Calculated properties

When 1T-PtSe2 (P-3m1) (-2% uniaxial strain along [1-100]) is calculated with PBE+D3(BJ), the a-axis lattice constant is 3.723 Å, the cell length c is 4.855 Å, the density is 9.932 g cm⁻³, the mean nearest-neighbour distance is 2.512 Å, the min. Pt–1NN distance is 2.512 Å and the distance from platinum to the furthest atom in its first coordination sphere is 2.526 Å. Experiment gives unstrained PtSe2 (P-3m1) a density of 9.53 g/cm³. Experiment gives unstrained PtSe2 (trigonal, C6, P-3m1) a = 3.724, c = 5.062 Å.
We ran PBEsol on HfTiGe2 (R-3m, No. 166) (remark: doubtful: it includes the strain energy of another functional's geometry) and found that its formation energy per atom is -0.57 eV/atom.
We ran LDA on SbB3N4 (Pmm2, No. 25) (at 1.5 GPa) and found that its electronic density of states near the Fermi level (within about 0.4 eV) is 0.100 states/eV per atom.
When simple cubic arsenic is calculated with PBE, the volume per atom is 20.4 Å3/atom. When As (R-3m) is measured, the volume is 21.53 Å³/atom (diffraction).
When VCoP2S6 (C2, No. 5) is calculated with rVV10, the average of the 6 shortest interatomic distances from the Co site is 2.513 Å.
We ran r2SCAN on 6H-SiC (P63mc) (+1.5% biaxial strain in the (0001) plane, other dimensions held) and found that its reciprocal of the direction-averaged inverse hole effective mass is 0.486 m_e. Measurements on unstrained SiC (6H, P63mc) find a hole mass of 1 m_e (single overall value).
We ran LDA on PbMgS2 (R3m, No. 160) (at 4 GPa) and found that its volume per atom is 24.9 Å3/atom.
When In3Ga2AlP6 (P3m1) is calculated with GFN1-xTB (tight binding), the bulk modulus is 70 GPa.
When tin dioxide (P6_3/mmc, No. 194) is calculated with r2SCAN, the formation energy per atom is -1.35 eV/atom. Experimentally, SnO2 (rutile, P42/mnm) has a formation enthalpy of -138.8 kcal/mol.
When SnZrSe4 (I-4, No. 82) (+3% biaxial strain in the (001) plane, other dimensions held) is calculated with HSE06@PBE, the computed minimum direct band gap is 2.063 eV.
When Bi2Pd (I4/mmm, No. 139) (+1.2% biaxial strain in the (001) plane) is calculated with LDA, the volume per atom is 24.1 Å3/atom. Experimentally, unstrained Bi2Pd (I4/mmm) has a volume of 24.46 Å³/atom (diffraction).
When B1 yttrium monoselenide (+1.2% biaxial strain in the (001) plane) is calculated with PBEsol, the lowest ω_opt(Γ) (< 0 if imaginary) is 197.8 cm⁻¹.
When NbWS4 (P-6m2, No. 187) is calculated with rev-vdW-DF2, the density is 6.002 g cm⁻³, the mean nearest-neighbour distance is 2.447 Å, the a-axis lattice constant is 3.249 Å, the cell length c is 12.26 Å and the average of the 3 shortest interatomic distances from the S site is 2.447 Å.
When Cr2SiO4 (Fddd) (+1.5% uniaxial strain along [001]) is calculated with PBE, the computed band gap E_g is 1.63 eV.
When ScAlN2 (R-3m, No. 166) is calculated with LDA, the volume per atom is 9.5 Å3/atom.
We ran AM05 on Li3LaPBi (P3m1) and found that its volume per atom is 20.7 Å3/atom.